DFT results

With r2SCAN+rVV10, we obtain for C5H6N2O2S [P-1, triclinic] a nearest neighbours (H–N) of 1.02 Å, a nearest neighbours (C–H) of 1.08 Å, a nearest neighbours (C–N) of 1.33 Å, a nearest neighbours (C–C) of 1.39 Å and a nearest neighbours (O–S) of 1.44 Å. Calculations on Ca3NTe [Pm-3m] with r2SCAN yield a calculated band gap with spin-orbit coupling of 0.00 eV. Calculations on TlTi5Se8 [C2/m, monoclinic] with r2SCAN yield a volume of 21.8 Å³ per atom. When it is measured, the volume is 21.22 Å³/atom (diffraction). With r2SCAN+rVV10, we obtain for BiO(IO3) [Pca21, orthorhombic] a gap slope with pressure of -44.9 meV/GPa, a calculated gap slope with log volume of 3.03 eV, a calculated least direct gap slope with log volume of 3.02 eV and a hydrostatic bulk modulus of 67.4 GPa. With r2SCAN, we obtain for Rh2NiSn [I4/mmm, tetragonal] a width of hyperbolic range of 0.00 eV and a mean interband ε2 from 800 to 2500 nm of 27. With r2SCAN+rVV10, we obtain for ZnIn2Se2S2 [P1, triclinic] a formation energy of -0.77 eV per atom. With r2SCAN, we obtain for Sr2Bi2O7 [Imma, orthorhombic] an elastic constant (C44) of 71.8 GPa, an elastic constant (C55) of 53.7 GPa and an elastic constant (C66) of 77.0 GPa. With r2SCAN+rVV10, we obtain for AuNb2Se6 [C2/m, monoclinic] a colour CIELAB (L*) of 68, a colour CIELAB (a*) of -2, a colour CIELAB (b*) of 1 and a colour CIELAB (C*) of 3.